DFT results

Crystal  Space group  Case  experiment  Functional  Volume [Å³ per atom]
Mn5TeCl9  P21212  -  -  r2SCAN+rVV10  22.4
In2WO3  Pmmm, #47  -  -  r2SCAN  16.7
BiBeNiO4  Pnma  -  -  r2SCAN+U  11.9
YCu5S4  Pna2_1, #33  -  -  r2SCAN+rVV10  16.6
V2MoO7  P-1, #2  -  -  r2SCAN+U+rVV10  10.5
BaLa2O4  P2/m, #10  -  -  r2SCAN  21.2
Cr3MnSi4  R3, #146  -  -  r2SCAN  12.1
Ir2SiO7  P2_1, #4  -  -  r2SCAN+rVV10  12.0
PbF2  P42/mnm  -  PbF2 (Fm-3m): volume 17.38 Å³/atom (diffraction)  r2SCAN  20.4
Si3P2H6  I2_13, #199  -  -  r2SCAN  22.1
NaCl-type HfC  -  spin-restricted  -  r2SCAN  12.5
NiBTe3  C2/m, #12  -  -  r2SCAN+rVV10  22.4
ScRhCu2  F-43m, #216  -  -  r2SCAN  14.3
NiSe4  P2_1, #4  -  -  r2SCAN+rVV10  22.0
LaGaO2  P2_1, #4  -  -  r2SCAN  17.0
spinel MgSc2Se4  Fd-3m, #227  -  -  r2SCAN  24.9
LuMoO3  Pnma, #62  -  -  r2SCAN  11.8
Fe7V3O16  Cm, #8  -  -  r2SCAN+U  10.7
Ag3PdGaO4  P-1  -  -  r2SCAN  13.1
NiSc2O4  Pnma, #62  -  -  r2SCAN+U  10.5
Rh2OS2  P2_1/c, #14  -  -  r2SCAN+rVV10  13.7
TlCuO2  R-3m, #166  -  -  r2SCAN  15.3
Cs6LiTl5Sn7  P1, #1  -  -  r2SCAN  40.9
CsK2As  Fm-3m, #225  -  -  r2SCAN  35.4
LaBiSbO6  P2_1/c, #14  -  -  r2SCAN+rVV10  13.9
LaTi4Pd2  Cmmm  -  -  r2SCAN  19.6
Hg4SiO4  C2/m, #12  -  -  r2SCAN+rVV10  16.9
AuSn5Ge  P6_3/mmc, #194  -  -  r2SCAN  28.4
Cu4WO5  C2, #5  -  -  r2SCAN  13.0
BiIn3Te6  P2_1/c, #14  -  -  r2SCAN+rVV10  36.5
HfRuTaO7  Cc, #9  -  -  r2SCAN+rVV10  11.7
Bi4O5S  P-1  -  -  r2SCAN+rVV10  17.6